Calculated properties

Ba3ZrTi2O9 (space group Pmm2), at 16 GPa / GGA-PBE / volume per atom 12.7 Å³ per atom
Li2KInF6 (space group Fm-3m) / GGA-PBEsol / CBM effective mass 0.65 m_0
LaSbSnTe4, free-standing 2D crystal / revTPSS / CBM effective mass 0.29 m_0
Fe6O8Si (space group P63mc) / PBE+U / calculated gap between occupied and unoccupied bands at the sampled k-points (may overestimate the band gap, reported as 0 below 0.1 eV) 0.98 eV
SrCuNiAs2 (space group I-4m2), +1.5% uniaxial strain along [100] / DFT-LDA / D(EF) 0.361 states/eV per atom
ordered Zr0.5Ti0.5Se2 (space group P2/m) / r²SCAN+D3(BJ) / a-axis length 6.082 angstrom / b 3.671 angstrom / unit cell dimension c 6.360 angstrom / density 5.320 g cm⁻³ / average nearest-neighbor distance 2.590 angstrom / lattice angle β of the conventional cell 90.05 deg
hexagonal-diamond Ge (space group P63/mmc), -2.4% biaxial strain in the (10-10) plane / Tersoff (force field) / volume per atom 21.8 Å³ per atom [measured: unstrained Ge (Fd-3m): volume = 22.64 Å³/atom (298 K, diffraction)]
B5InN3P3 (space group Amm2) / PET-OMat-S+D3(BJ) (machine-learned potential) / volume per atom 13.3 Å³ per atom
BaFeO3 (space group Pm-3m), ferromagnetic (110) planes stacked antiferromagnetically / HSE / calculated electronic band gap 0.00 eV
AuCl4In (space group C2/m), external pressure of 0.5 GPa / PBE+D3(BJ) / longest Au–X distance (X = first-shell neighbor) 2.673 angstrom / dilatation ΔV/V -3.153 %
WSb (space group P63/mmc), on the lattice of CrSb / DFT-LDA / DOS within ~0.2 eV of EF 1.051 states/eV per atom
D88 Si3Ti5 / DFT-LDA / volume per atom 14.7 Å³ per atom [measured: volume = 15.57 Å³/atom (diffraction)]
CoCuIn2Li4 (space group R3m) / GGA-PBEsol / formation energy from the elements -0.11 eV/atom
K (space group Im-3m), external pressure of 4 GPa / AM05 / volume per atom 44.9 Å³ per atom [measured: K (Im-3m) at ambient pressure: volume = 75.62 Å³/atom (diffraction)]
PdSi4Ti3 (space group Pm), -2% biaxial strain parallel to (001) / LAK / DOS within ~0.2 eV of EF 0.555 states/eV per atom
HgNO3 (space group R3m) / MACE-MPA-0 (machine-learned potential) (remark: doubtful: it relaxed to a cell whose proportions differ from the given one's by over 8%) / volume per atom 18.2 Å³ per atom [measured: HgNO3 (P21): volume = 15.12 Å³/atom (diffraction)]